DFT results

Task: estimate the r2SCAN result for Ba3Pt8In (R3m).
Answer: interband ε2 (0.5 eV) 40, interband ε2 (0.75 eV) 27, interband ε2 (1 eV) 20, interband ε2 (1.25 eV) 20, interband ε2 (1.5 eV) 27 and interband ε2 (2 eV) 26

Task: estimate the r2SCAN+rVV10 result for RbTl2TmCl6 (R-3) (remark: 4f levels left out).
Answer: energy above hull 24 meV/atom, density 4.51 g/cm³ and formation energy with spin-orbit coupling -2.008 eV/atom

Task: estimate the r2SCAN+rVV10 result for UO2(H2PO2)2·H2O (P21/c).
Answer: calculated band gap 2.84 eV

Task: estimate the r2SCAN result for SrSiN2 (C2/c).
Answer: volume 12.9 Å³/atom
In the lab, SrSiN2 (P21/c) shows a volume of 13.71 Å³/atom (150 K, diffraction).